First-principles data

crystal; space group; system; method; volume [Å³/atom]; lab value
Sc4Si2N; I4/mmm; -; DFT (r2SCAN); 18.0; -
Ca2CuZn2P3; P63/mmc; -; DFT (r2SCAN); 18.7; volume = 19.04 Å³/atom (diffraction)
monoclinic Bi₂Ca₂O₅; P2₁/m; -; hybrid DFT (HSE06); 18.3; -
cubic AlTi₃H; Pm3̄m; spin-restricted; DFT (r2SCAN); 13.4; -
monoclinic Bi₃AsTe₆; Pm; spin-restricted; DFT (r2SCAN); 34.9; -
rhombohedral Sn₄P₃; R3̄m; -; r2SCAN+rVV10; 22.9; -
double perovskite TaInBa₂O₆; -; -; DFT (r2SCAN); 14.3; -
monoclinic Nb₂Ba₂O₇; C2/m; -; DFT (r2SCAN); 20.4; -
rhombohedral Au₃₁NaS₁₆; R3̄m; -; B3LYP; 26.6; -
monoclinic Hf₃Ba₂S₈; C2/m; -; r2SCAN+rVV10; 26.9; -
orthorhombic Nb₇Sr₁₆AsO₂₄N₈; Amm2; -; DFT (r2SCAN); 14.6; -
LaBiSe; P4/nmm; -; DFT (r2SCAN); 29.7; -
S2I2O11; P21/c; -; r2SCAN+rVV10; 13.6; -
L12 Pt₃Fe; Pm3̄m; -; DFT (r2SCAN); 14.7; volume = 14.42 Å³/atom (diffraction)
orthorhombic ScY₂N₃; Immm; -; DFT (r2SCAN); 13.6; -
Ba7CaCr8F40; P1; -; r2SCAN+U; 13.9; -
cubic Pt₃Mg₂B; P4₃32; spin-restricted; DFT (r2SCAN); 14.1; -
rhombohedral BiSb₃S₆; R3m; -; r2SCAN+rVV10; 24.8; -
tetragonal Bi₅La₉O₅; P4/n; -; r2SCAN+rVV10; 27.4; -
Sc3HfSi8; Pmm2; -; DFT-LDA; 15.7; -
tetragonal AlTcGe; I4/mmm; -; DFT (r2SCAN); 16.1; -
arsenopyrite (FeAsS); -; -; DFT (r2SCAN); 14.2; volume = 14.62 Å³/atom (diffraction)
tetragonal Nb₇Ti; I4/mmm; -; DFT-LDA; 17.0; -
rhombohedral Zn₇PtO₁₆; R3̄; -; r2SCANh; 9.8; -
orthorhombic Sn₅Cu₃Sr₂; Ibam; -; DFT (r2SCAN); 23.7; -
tetragonal MgPrGe; I4/mmm; -; DFT (r2SCAN); 24.5; -
monoclinic La₂C₃N₆; C2/c; -; r2SCAN+rVV10; 13.8; -
tetragonal Mg₂Cs₃Cl₇; I4/mmm; -; r2SCAN+rVV10; 28.5; volume = 27.95 Å³/atom (diffraction)
monoclinic Nb₂Te; C2/m; -; DFT (r2SCAN); 20.9; -
tetragonal ThBC; P4₁22; -; DFT (r2SCAN); 15.2; -
Sc3SnN; Pm-3m; -; DFT (r2SCAN); 17.6; -
Sillén-type BiBaO₂Br; -; -; DFT (r2SCAN); 23.4; -